Simulation summary

| compound | space group | system | functional | remark | volume [Å³/atom] | measured |
|---|---|---|---|---|---|---|
| PbGeO4 | I41md, no. 109 | - | PET-OMat-S (machine-learned potential) | - | 12.3 | - |
| InF (indium monofluoride) | P4/nmm, no. 129 | - | r²SCAN+rVV10+SOC | - | 18.7 | - |
| La2PdIrIn4 | Amm2, no. 38 | - | HSE | - | 23.5 | - |
| IrRh | R-3m, no. 166 | - | GGA-PBEsol | - | 13.8 | - |
| zinc-blende CdTe | F-43m | +2% uniaxial strain along [001] | r²SCAN | - | 35.4 | unstrained CdTe (F-43m): volume 34.01 Å³/atom (diffraction) |
| anhydrite (calcium sulphate) | - | - | LDA | - | 12.2 | volume 12.72 Å³/atom (diffraction) |
| zinc-blende SnGe | - | +3% biaxial strain in the (001) plane | TM | doubtful: the differences between the cells may be largely numerical noise or rounding | 28.9 | - |
| MgZn3O4 | P-4m2, no. 115 | - | GGA-PBEsol | - | 11.8 | - |
| MoW2H3 | Cmcm, no. 63 | - | r²SCAN+SOC | - | 8.8 | - |
| PdRh2Ga3 | P4/mmm, no. 123 | - | r²SCAN | - | 13.9 | - |
| Sr2Mo4SiGe3C2 | I4mm | - | MACE-MPA-0 (machine-learned potential) | - | 17.2 | - |
| Mo4CuPt3 | Amm2, no. 38 | - | HSE | - | 14.6 | - |
| Sc2YN3 | P-3m1, no. 164 | - | GGA-PBEsol | - | 12.2 | - |
| TiMoSi2C4 | P3m1, no. 156 | - | r²SCAN | - | 11.7 | - |
| cubic mercuric telluride | F-43m, no. 216 | -0.5% uniaxial strain along [110] | PET-MAD-S 1.6 (machine-learned potential) | - | 35.5 | unstrained HgTe (F-43m): volume 34.01 Å³/atom (diffraction) |
| Sn4Te3Se | C2, no. 5 | - | GGA-PBEsol | - | 30.0 | - |